Simulation summary

[BEEF-vdW] SnGeSeTe [R3m], +3% biaxial strain in the (0001) plane, other dimensions held: calculated band gap = 0.77 eV
[r²SCAN] tetragonal Ba2MgS2Cl2 [I4/mmm]: calculated smallest direct gap = 3.420 eV
[rev-vdW-DF2] orthorhombic SnCdS2 [Pmmm] (remark: doubtful: it includes the strain energy of another functional's geometry): formation energy = -0.58 eV/atom
[PBEsol] tetragonal Zr8FeNi3 [P422]: formation energy = -0.30 eV/atom
[LDA] tetragonal Rh5Pd [P4/mmm] (remark: doubtful: it includes the strain energy of another functional's geometry): formation energy = 0.04 eV/atom
[HSE06] hexagonal MoO3 [P6_3]: calculated smallest direct gap = 4.068 eV; vs experiment: MoO3 (orthorhombic alpha-MoO3, Pnma): smallest direct gap 3.2 eV (nanostructure, diffuse reflectance spectroscopy)
[optB86b-vdW] RhNiAl2 [Pmma]: volume = 12.7 Å³/atom
[PBEsol] hexagonal Ti4AuZnC2 [P-6m2]: elastic constant C44 = 58.68 GPa, Poisson's ratio (Hill average) = 0.288, longitudinal speed of sound in a polycrystal = 5.832 km/s, transverse speed of sound in a polycrystal = 3.180 km/s, elastic Debye temperature = 444.2 K
[LDA] trigonal ordered Hf0.5Ti1.5SiC3 [P3m1], -1.5% biaxial strain in the (0001) plane: volume = 12.0 Å³/atom
[PET-OMat-S (machine-learned potential)] orthorhombic MgCd2Se2Te [Imm2]: formation energy = -0.74 eV/atom
[SG4] MgHg3S2Se2 [R3m]: bulk modulus = 53 GPa
[HSE06] cubic CuPd2Sn [Fm-3m]: calculated band gap = 0.00 eV
[r²SCAN] rhombohedral LaOsH6 [R-3m], on the lattice of ThOsH6 (remark: doubtful: the result may have an error that comes from the set-up or the analysis): largest spin moment on one atom = 0.430 μB
[MACE-MPA-0 (machine-learned potential)] monoclinic TiVMoTe6 [Cm] (remark: doubtful: it includes the strain energy of another functional's geometry): formation energy = -0.41 eV/atom
[r²SCAN+SOC] hexagonal Hf4CuZnN2 [P-6m2], on the lattice of Hf4AuZnN2: calculated band gap = 0.00 eV
[r²SCAN] hexagonal LaPd3Au2 [P6/mmm]: density = 12.11 g/cm³, mean distance to the nearest neighbour = 2.811 Å, lattice constant a = 5.498 Å, lattice constant c = 4.464 Å, mean distance from the La site to its 18 nearest neighbours = 3.419 Å